Simulation summary

C₂₂H₁₂N₂O₂S [P1̄], under an applied pressure of 3 GPa | DFT (LDA) | theoretical E_gap 0.60 eV
SrCF [C2/m], under biaxial strain of -4.5% in the (001) plane, other dimensions fixed | HSEsol | theoretical E_gap 4.77 eV
wolframite NiWO₄ | DFT-HSE06 (remark: not the ground state) | theoretical E_gap 3.44 eV [experimental value: optical gap = 3.0 eV (from a Tauc plot that assumes an indirect gap, at room temperature, by optical absorption, on a platelet of compacted powder)]
TaTi₂SiC₄ [P3m1], -3% equibiaxial strain in (101̄0) | DFT-r2SCAN | theoretical E_gap 0.00 eV
Pu [Fddd], +3.6% equibiaxial strain in (010) | HISS (remark: doubtful: it relaxed to a cell whose proportions differ from the given one's by over 8%) | theoretical E_gap 0.00 eV [experimental value: unstrained Pu (γ, orthorhombic, Fddd): band gap = 0 eV (metallic, no gap)]
NbW₄Mo₅ [P4/mmm] | HSE12 | theoretical E_gap 0.00 eV
Pb₂LaBiO₆ [C2/m] | DFT-PBEsol | theoretical E_gap 1.37 eV
Sr2FeCuO4 [C2/m] | DFT-HSE06 | theoretical E_gap 2.59 eV